Calculated properties

We ran EAM (force field) on NiAgPt5 in R3m and found that its VRH shear modulus G is 59.31 GPa, its E_VRH is 163.0 GPa, its c11 is 320.4 GPa, its c12 is 185.7 GPa, its c13 is 162.6 GPa and its c33 is 291.9 GPa.
We ran DD-r2SCANH on C46H26Br6N8O12 in No. 2 (under 3 GPa) and found that its theoretical min. direct gap is 3.008 eV.
When Ta2CrGe3C6 in No. 156 is calculated with DFT-PBEsol, the theoretical energy gap is 0.00 eV.
We ran PBEsol+DMFT on NbVS2Se2 in No. 164 and found that its maximum long-time d-shell magnetic moment in the paramagnetic phase is 0.727 μ_B, its largest instantaneous d-shell magnetic moment is 1.986 μ_B and its quasiparticle mass renormalization is 1.523.
When SrPbHf2O6 in P4/mmm is calculated with PBE0@PBE, the theoretical min. direct gap is 5.414 eV.
We ran GFN1-xTB (tight binding) on Rh in Fm-3m (-1% biaxial strain in the (110) plane) and found that its total energy per atom referenced to zero strain is 2.424 meV per atom and its half-trace of the in-plane stress tensor (compression negative) is -3.199 GPa.
When HfVCSi in No. 160 is calculated with SevenNet-l3i5 (machine-learned potential), the lowest Γ-point phonon frequency excluding acoustic modes (imaginary reported as negative) is 165.4 cm⁻¹.
When TaNbN2 (tantalum niobium nitride) in No. 44 (under biaxial strain of -2% in the (001) plane) is calculated with vdW-DF2, the electron band mass is 0.47 mₑ.
We ran DFT-PBEsol on LaGeBi2 in No. 123 and found that its average volume per atom is 27.2 A^3/atom.
We ran PET-OMat-S (machine-learned potential) on Sc3IrZn2 intermetallic in No. 123 and found that its average volume per atom is 18.1 A^3/atom.
When BiGaWO6 (bismuth gallium tungsten oxide) in No. 149 is calculated with DFT-PBEsol, the K_0 is 145 GPa.
When In3Ga3N3PAs2 in P1 (at 3 GPa) is calculated with DFT-PBEsol, the average volume per atom is 17.8 A^3/atom.
When AgCu2Al intermetallic in No. 6 (+1.2% strain applied along the [010] axis) is calculated with DFT (r2SCAN), the electronic DOS in a window of about ±0.2 eV centered on the Fermi energy is 0.267 states/eV per atom and the longitudinal stress in uniaxial tension (+) or compression (−) is 0.677 GPa.
When Co2Ag2Ir3 in Cm (+1.6% biaxial strain in the (001) plane, other dimensions held) is calculated with HISS, the theoretical energy gap is 0.00 eV.
When Hf2ZrSnS8 (hafnium zirconium tin sulfide) in No. 1 is calculated with GW (G0W0 from r2SCAN), the theoretical energy gap is 1.62 eV.
When Gd3Si2P4 in No. 15 is calculated with PBE+U, the max. atomic spin moment m_s is 6.990 μ_B.
We ran G0W0+BSE on PbSiO4 in No. 216 (in the SnSiO4 lattice) and found that its binding energy E_b of the lowest-energy direct exciton is 1.640 eV, its lowest bright exciton energy is 4.366 eV and its n(589 nm) with excitonic effects is 1.509.
When Mn2AlGa intermetallic in No. 123 is calculated with HISS, the theoretical energy gap is 0.00 eV.
When SrCaCo4As4 (strontium calcium cobalt arsenide) in No. 97 is calculated with r2SCAN+rVV10, the electronic DOS in a window of about ±0.2 eV centered on the Fermi energy is 0.503 states/eV per atom.
When Co3Ni intermetallic in No. 194 (under 8 GPa) is calculated with PBEsol+DMFT, the maximum long-time d-shell magnetic moment in the paramagnetic phase is 0.794 μ_B, the largest instantaneous d-shell magnetic moment is 1.601 μ_B and the quasiparticle mass renormalization is 2.239.
We ran DFT (r2SCAN) on ilmenite-type ZnTiO3 in R-3 (+1% biaxial strain in the (0001) plane) and found that its average volume per atom is 10.5 A^3/atom.
We ran vdW-DF-C09 on Mg2Si in Pnma (-0.8% uniaxial strain along [001]) and found that its electronic DOS in a window of about ±0.4 eV centered on the Fermi energy is 0.211 states/eV per atom.
When In5As3S3 in No. 25 is calculated with DFT-PBEsol (remark: doubtful: the gap is so narrow that the bands may be inverted), the electron band mass is 0.06 mₑ.
When Zr2Co3NiSi4 (zirconium cobalt nickel silicide) in No. 115 is calculated with vdW-DF-cx, the net magnetic moment μ is 0.02 μ_B/atom.
We ran DFT (r2SCAN) on Na2CN2 in No. 12 (under biaxial strain of +1% in the (001) plane) and found that its average volume per atom is 12.9 A^3/atom.
When A15 V3Ge in Pm-3n (+1.5% uniaxial strain along [110]) is calculated with PET-OMAD-S (machine-learned potential), the average volume per atom is 13.1 A^3/atom. In the lab, unstrained V3Ge (Pm-3n) shows a volume of 13.65 Å³/atom (diffraction).
When Rb2GeClBr5 in I4mm (+2.4% biaxial strain in the (001) plane) is calculated with hybrid DFT (HSE06), the theoretical energy gap is 2.27 eV.
When Y6FeBi2 in P-62m is calculated with hybrid DFT (HSE06), the theoretical energy gap is 0.00 eV.
We ran PET-OMat-S (machine-learned potential) on MnTiF6 (manganese titanium fluoride) in No. 225 and found that its K_0 is 71 GPa.
When Sn2Te3 (tin telluride) in No. 166 is calculated with DFT-PBEsol, the electronic DOS in a window of about ±0.2 eV centered on the Fermi energy is 0.442 states/eV per atom.
We ran DFT (LDA) on Mn2IrNi3Ga2 intermetallic in No. 115 (remark: without LO-TO splitting) and found that its maximum zone-center phonon frequency (no LO-TO splitting) is 282 cm⁻¹.
We ran hybrid DFT (HSE06) on LiCd2GaS4 (lithium cadmium gallium sulfide) in No. 82 and found that its theoretical energy gap is 3.03 eV.